* InGa2As3 in C2/m, on the lattice of InGa2P3: HISS computed bandgap energy 0.84 eV
* orthorhombic HfMo2O in Cmmm, No. 65: PBEsol (remark: without LO-TO splitting) highest optical phonon frequency at Γ 449 cm⁻¹
* monoclinic Zn2GeSeS3 in Cm, No. 8: HSE06 computed bandgap energy 3.29 eV
* rhombohedral Ti2SnN in R-3m, No. 166: mBEEF formation enthalpy -1.08 eV per atom
* hexagonal Ta2NbN3 in P-62c, No. 190: r2SCAN (remark: without LO-TO splitting) highest optical phonon frequency at Γ 685 cm⁻¹
* tetragonal TiPtAg in I4mm, No. 107: PBEsol frequency of the lowest Γ-point optical mode (negative values denote imaginary frequencies) 131.0 cm⁻¹
* cubic ordered Mg0.75Zn0.25O in P-43m, No. 215, at a pressure of 4 GPa: HSE06+BSE RI at 589 nm (incl. excitons) 1.876
* rhombohedral CuInS2 in R3m, No. 160: vdW-DF2 formation enthalpy -0.56 eV per atom [measured: CuInS2 (I-42d): formation enthalpy = -221.7 kJ/mol]